DFT results

At the PBEsol level, pyrite-type magnesium peroxide shows an average electron effective mass of 1.91 m0.

Measurements on unstrained FePd3 (Pm-3m) find an ordered moment of 3 μB (for Fe, neutron diffraction). At the LDA level, L12 FePd$_{3}$ (ε_[110] = -1.6%, uniaxial) shows a density of states within about 0.2 eV of the Fermi energy of 1.039 states/eV per atom, an average Fermi velocity of 2.546 10⁵ m/s, an electron spin polarization in an energy window around E$_{F}$ of -55.06 %, a largest atomic spin magnetic moment of 3.210 Bohr magnetons, an E(ε) − E(0) of 2.954 meV atom⁻¹ and a uniaxial stress (+ tensile, − compressive) of -4.348 GPa.

According to PET-OMat-S (machine-learned potential), Pt$_{6}$Co$_{5}$Si (Cmmm) has a mean atomic volume of 14 Å^3/atom.

At the rMS-RPBEl level, Ti$_{2}$ScN (P6$_{3}$/mmc) (using the Zr$_{2}$ScN cell parameters) shows a total magnetic moment per atom of 0.4 μ_B/atom.

At the PBEsol level, tantalum monosulfide (TaS) (I4$_{1}$md) shows a calculated bandgap of 0.0 eV.

According to HSE06+D3, carbon dioxide (CO$_{2}$) (Pbcn) (pressurized to 1.5 GPa) has a calculated direct gap E$_{g}$,dir of 8.441 eV.

At the PBEsol level, Zr2CoN2 (I4/mmm) shows a mean atomic volume of 12 Å^3/atom.

At the rVV10 level, C$_{8}$H$_{32}$N$_{4}$O$_{16}$P$_{4}$ (I$\bar{4}$) (pressurized to 1 GPa) shows an average electron effective mass of 1.06 m0.

According to HSE12, ordered GeSe$_{0.25}$Te$_{0.75}$ (Cm) (under biaxial strain of -3.6% in the (001) plane, other dimensions fixed) has a calculated direct gap E$_{g}$,dir of 0.852 eV.

At the r2SCAN level, WTi$_{2}$Al$_{3}$ (Amm2) shows a crystallographic density D$_{x}$ of 6.379 g/cm³, a mean distance to the closest neighbouring atom of 2.749 Å, an a-axis lattice constant of 4.030 Å, a unit-cell parameter b of 3.748 Å, a c-axis lattice parameter of 12.43 Å and a d$_{avg}$ (Al site to first-shell neighbours) of 2.800 Å.

According to PBEsol, La$_{3}$Cu$_{2}$Sn$_{4}$ (C2/m) (under biaxial strain of +2% in the (100) plane, other dimensions fixed) has a density of states within about 0.2 eV of the Fermi energy of 0.430 states/eV per atom, an E(ε) − E(0) of 11.80 meV atom⁻¹ and a ⟨σ$_{∥}$⟩ (tension positive) of 3.495 GPa.

At the r2SCAN level, Zn$_{3}$Cu$_{3}$S$_{5}$Se (P1) shows a mean atomic volume of 19 Å^3/atom.

At the PET-OMat-S (machine-learned potential) level, ordered Sn$_{0.2}$Ge$_{0.4}$Si$_{0.4}$ (Imm2) (ε_[100] = +1.5%, uniaxial) shows an E(ε) − E(0) of 1.699 meV atom⁻¹ and a uniaxial stress (+ tensile, − compressive) of 1.463 GPa.

As measured, Al2Cu (I4/mcm) has a volume of 14.96 Å³/atom (diffraction). At the PET-OMAD-S (machine-learned potential) level, theta-Al2Cu (I4/mcm) shows a mean atomic volume of 14 Å^3/atom.

According to r2SCAN, U$_{2}$Co$_{2}$Ga (P4/mbm) has a calculated bandgap of 0.0 eV.

According to r2SCAN, Ta$_{4}$V$_{5}$ (I4/mmm) (using the Ta$_{4}$Nb$_{5}$ cell parameters) has a density of states within about 0.2 eV of the Fermi energy of 1.835 states/eV per atom.

At the GAM level, Nb$_{5}$W$_{4}$Co (P4/mmm) ((100)-plane biaxial strain: -3%) (remark: not the ground state; doubtful) shows a density of states within about 0.2 eV of the Fermi energy of 0.762 states/eV per atom.

At the MACE-MPA-0 (machine-learned potential) level, Mn5Hg (Cmmm) shows an E$_{form}$ of 0.3 eV atom⁻¹.

At the OFR2 level, Cs$_{4}$PtO$_{4}$ (C2/m) shows a density of states within about 0.2 eV of the Fermi energy of 1.320 states/eV per atom.

According to r2SCAN, Pb$_{2}$IrBiO$_{6}$ (R$\bar{3}$) has a Debye temperature from elastic constants of 284.2 K.

Measurements on unstrained Cu2GeSe3 (Imm2) find a band gap of 0.8 eV. At the TASK level, copper germanium selenide (Cu$_{2}$GeSe$_{3}$) (Cmc2$_{1}$) ((010)-plane biaxial strain: -0.5%) shows a calculated direct gap E$_{g}$,dir of 0.507 eV.

At the GFN1-xTB (tight binding) level, B4N2PSb (Cm) (-1% biaxial strain in the (100) plane) shows a mean atomic volume of 11 Å^3/atom.

As measured, BaBiO3 (R-3) has a volume of 16.52 Å³/atom (diffraction). At the PBEsol level, rhombohedral BaBiO3 (R-3) shows a mean atomic volume of 16 Å^3/atom.

According to r2SCAN, Si4CSn3 (Pmm2) has a d$_{max}$ from Si to its first coordination shell of 2.555 Å.